PBE+D3(BJ) gives Al2SeS in P-6m2 a CBM effective mass of 0.50 m0.

SevenNet-l3i5 (machine-learned potential) predicts that Zn5Sn2S6Se in R3m has a volume of 23.6 Å³ per atom.

DFT (PBE) predicts that cubic Laves phase Cr2Nb (-1% biaxial strain parallel to (111)) has a lattice constant a of 6.920 Å, a mass density of 7.895 g cm⁻³, an average nearest-neighbor distance ⟨dNN⟩ of 2.576 Å, a shortest Nb nearest-neighbour distance of 2.851 Å, a maximum distance from Nb to its first-shell neighbors of 3.036 Å and a perpendicular strain ε⊥ along the (111) normal of 1.087 %. Experiment gives unstrained Cr2Nb (Fd-3m) a density of 7.76 g/cm³. Experiment gives unstrained Cr2Nb (MgCu2 type, Fd-3m) a = 6.99 Å.

AM05 gives In3BN4 in Pm (remark: doubtful: the gap is so narrow that the bands may be crossed or inverted) a calculated bandgap of 0.14 eV.

rev-vdW-DF2 gives In2NP in P-6m2 a ΔEf of 0.58 eV/atom.

DFT (PBEsol) gives Zr2NaScO6 in I-42m a hole effective mass mh* harmonically averaged over directions of 1.259 m0.

MACE-MPA-0 (machine-learned potential) gives 2H-SiC in P63mc (B4-type starting model) a volume of 10.6 Å³ per atom. As measured, it has a volume of 10.34 Å³/atom (diffraction).

GFN1-xTB (tight binding) gives Ge7Sn in R3 a volume of 22.7 Å³ per atom.

DFT (PBE) predicts that RuMnO3 in R3c has a volume of 10.3 Å³ per atom.

r2SCAN+rVV10 gives Bi2InSbS6 in R3m a calculated minimum direct energy gap of 0.837 eV.

GFN1-xTB (tight binding) gives Cu5AuCl6 in R3 a hole effective mass mh* harmonically averaged over directions of 2.500 m0, a Voigt–Reuss–Hill shear modulus of 9.73 GPa, a VRH Young's modulus of 27.59 GPa, an elastic tensor component C11 of 67.74 GPa and an elastic tensor component C12 of 49.38 GPa.

MACE-MPA-0 (machine-learned potential) predicts that SrCaTiZrO6 in F-43m has a volume of 13.2 Å³ per atom.

MACE-MPA-0 (machine-learned potential) gives B2 CuTi in Pm-3m (P4/mmm symmetry prior to optimization) a ΔE relative to the CuPt-type structure of -135.8 meV per atom.

DFT (PBEsol) predicts that ZnMgO2 in I41/amd (under uniaxial strain of +0.5% in the [100] direction) has a volume of 9.6 Å³ per atom.

DFT (PBEsol) predicts that AlIn2As3 in P3m1 (under uniaxial strain of -3% in the [1-100] direction) has an average lateral strain of 0.880 %.

r2SCAN meta-GGA predicts that CdSnO3 in R32 (+3% biaxial strain in the (0001) plane) has a volume of 13.3 Å³ per atom.

DFT (PBEsol) predicts that Ga4InAs2Sb3 in R3m (+2% biaxial strain parallel to (0001)) has a volume of 28.1 Å³ per atom.

DFT (PBEsol) predicts that Ni (ferromagnetic) has a maximum site-projected spin moment of 0.653 μ_B. Experimentally, Ni (Fm-3m) has an ordered moment of 0.6 μB (for Ni, reduced to saturation at 0 K).

DFT (PBEsol) predicts that wurtzite MgO (under uniaxial strain of +2.4% in the [0001] direction) has a volume of 12.0 Å³ per atom. As measured, unstrained MgO (Fm-3m) has a volume of 9.33 Å³/atom (diffraction).

SevenNet-l3i5 (machine-learned potential) gives Hg4Se3Te in P3m1 (remark: without LO-TO splitting) an ω_max(Γ) of 161 cm⁻¹.

MACE-MPA-0 (machine-learned potential) predicts that AgNO3 in R-3c has a volume of 14.4 Å³ per atom. In experiments on AgNO3 (Pbca), the volume is 12.97 Å³/atom (diffraction).

MEAM (force field) gives L12 Pt3Ti (-2.4% biaxial strain parallel to (001)) a volume of 15.1 Å³ per atom. Experiment gives unstrained Pt3Ti (Pm-3m) a volume of 14.80 Å³/atom (diffraction).

DFT (PBE) gives TaNbO5 in Pm (-1% biaxial strain in the (010) plane) a volume of 13.8 Å³ per atom.

PET-MAD-S 1.6 (machine-learned potential) gives Hf2Mo2CN3 in R-3m a Voigt–Reuss–Hill shear modulus of 140.1 GPa, a VRH Young's modulus of 353.7 GPa, an elastic tensor component C11 of 445.7 GPa, an elastic tensor component C12 of 174.1 GPa, an elastic tensor component C13 of 142.5 GPa and an elastic tensor component C33 of 423.8 GPa.